How well do first-principles methods describe C6H22B10Ge2 (P2/c)?

### Volume
| source | value | notes |
|---|---|---|
| r2SCAN+rVV10 | 9.04 Å³/atom | calculated |
| measured | 9.99 Å³/atom | 298 K, diffraction |